crystal, space group, theory, remark, result, experiment
VPS3, C2/m, HSE06+D3, -, volume 18 Å³ per atom, -
KFeS2, I-4m2, PBE, -, largest atomic moment 3.00 μB; magnetisation 0.00 T; lead of parallel spins over the best other order -493 meV per magnetic atom, "KFeS2 (C2/c): ordered moment = 2.43 μB (powder, for Fe, neutron diffraction)"
Ce4Ni15Al5, Cmmm, r2SCAN, the magnetic order is undecided, largest atomic moment 0.43 μB; magnetisation 0.06 T; size of the spin polarisation at Fermi level 25 %, -
CsLiSO4, F-43m, PBEsol, -, net moment 0.0 μB per atom, -
Li4GeSe4, I222, HSEsol, -, energy of formation -1.1 eV per atom, -
Cs3Ag2AuP2, C2/m, HSE06, -, theoretical least direct gap 1.93 eV; density 5.55 g/cm³; energy above competing phases -2 meV/atom, -
FrTlY2Te4, P2/m, r2SCAN+rVV10, -, volume 37 Å³ per atom, -
TiRhBi, F-43m, r2SCAN, -, volume 20 Å³ per atom, -